DFT results

Task: estimate the DFT (r2SCAN) result for monoclinic K2Li2ZrTe4 [#12].
Answer: high-frequency dielectric constant ε_∞ 7.47, min. optical phonon freq. 55 1/cm, highest zone-centre vibrational frequency including the LO shift 365 1/cm, refractive index for light polarised along the slowest principal axis 3.11 and maximum principal-axis Born charge Z* for Zr 8.65 e

Task: estimate the DFT (r2SCAN) result for orthorhombic scandium sesquiselenide [#71].
Answer: high-frequency dielectric constant ε_∞ 8.62, min. optical phonon freq. 78 1/cm, highest zone-centre vibrational frequency including the LO shift 311 1/cm, refractive index for light polarised along the slowest principal axis 3.05 and maximum principal-axis Born charge Z* for Sc 4.48 e

Task: estimate the DFT (r2SCAN) result for orthorhombic calcium tantalum oxynitride [#26].
Answer: high-frequency dielectric constant ε_∞ 6.11, lowest optical phonon frequency ω_opt(Γ) 81 1/cm, highest zone-centre vibrational frequency including the LO shift 1005 1/cm, total width Δω of the hyperbolic spectral ranges 662 1/cm and ω_min of the polar optical modes 105 1/cm

Task: estimate the DFT (r2SCAN) result for monoclinic RbNbMoO6 [#9].
Answer: high-frequency dielectric constant ε_∞ 4.41, min. optical phonon freq. 47 1/cm, highest zone-centre vibrational frequency including the LO shift 956 1/cm, refractive index for light polarised along the slowest principal axis 2.15 and maximum principal-axis Born charge Z* for Mo 9.51 e

Task: estimate the DFT (r2SCAN) result for tetragonal perovskite sodium tantalum oxide.
Answer: high-frequency dielectric constant ε_∞ 4.73, min. optical phonon freq. -28 1/cm and highest zone-centre vibrational frequency including the LO shift 921 1/cm

Q: What does DFT (r2SCAN) give for rhombohedral Ca2ScAsO6 [#148]?
A: The high-frequency dielectric constant ε_∞ is 4.00, the lowest optical phonon frequency ω_opt(Γ) is 65 1/cm, the highest zone-centre vibrational frequency including the LO shift is 805 1/cm and the average frequency ω_avg of the polar lattice vibrations is 145 1/cm.

Task: estimate the DFT (r2SCAN) result for LaF3 [P63/mmc].
Answer: high-frequency dielectric constant ε_∞ 2.76, min. optical phonon freq. 68 1/cm and frequency of the highest phonon mode 462 1/cm

Task: estimate the DFT (r2SCAN) result for monoclinic NaTiO(AsO4) [#9].
Answer: high-frequency dielectric constant ε_∞ 3.87, lowest optical phonon frequency ω_opt(Γ) 76 1/cm and highest zone-centre vibrational frequency including the LO shift 949 1/cm

Q: What does hybrid DFT (HSE06) give for β-TeO2 [Pbca]?
A: The high-frequency dielectric constant ε_∞ is 3.97, the lowest optical phonon frequency ω_opt(Γ) is 20 1/cm and the highest zone-centre vibrational frequency including the LO shift is 817 1/cm.
Measurements on TeO2 (alpha, tetragonal paratellurite, P41212) find an electronic permittivity of 5.38 (single crystal, along c, 300 K, FT-IR reflectance).

Q: What does DFT (r2SCAN) give for hexagonal Sr7Cl2F12 [#174]?
A: The high-frequency dielectric constant ε_∞ is 2.46, the lowest optical phonon frequency ω_opt(Γ) is 54 1/cm, the highest zone-centre vibrational frequency including the LO shift is 400 1/cm and the average frequency ω_avg of the polar lattice vibrations is 135 1/cm.

Task: estimate the DFT-PBEsol result for rhombohedral Rb2Ti3O7 [#166].
Answer: high-frequency dielectric constant ε_∞ 4.23, lowest optical phonon frequency ω_opt(Γ) 12 1/cm, highest zone-centre vibrational frequency including the LO shift 925 1/cm and spectral width with ε′ < 0 between 770 and 1250 cm⁻¹ 92 1/cm

Q: What does DFT (r2SCAN) give for trigonal La2GeI2 [#164]?
A: The high-frequency dielectric constant ε_∞ is 10.47.

Q: What does DFT (r2SCAN) give for hexagonal NaSnP [#186]?
A: The high-frequency dielectric constant ε_∞ is 8.98, the min. optical phonon freq. is 37 1/cm, the highest zone-centre vibrational frequency including the LO shift is 323 1/cm and the frequency ω for in-phase motion of sodium and its periodic copies is 129 1/cm.

Task: estimate the DFT (r2SCAN) result for pyrochlore neodymium zirconium oxide.
Answer: high-frequency dielectric constant ε_∞ 4.44, lowest optical phonon frequency ω_opt(Γ) 45 1/cm, highest zone-centre vibrational frequency including the LO shift 752 1/cm and average frequency ω_avg of the polar lattice vibrations 149 1/cm

Q: What does DFT (r2SCAN) give for monoclinic K2CuBAs2 [#12]?
A: The high-frequency dielectric constant ε_∞ is 6.96.

Task: estimate the hybrid DFT (HSE06) result for monoclinic KSbO2 [#15].
Answer: high-frequency dielectric constant ε_∞ 3.29, lowest optical phonon frequency ω_opt(Γ) 59 1/cm and highest zone-centre vibrational frequency including the LO shift 675 1/cm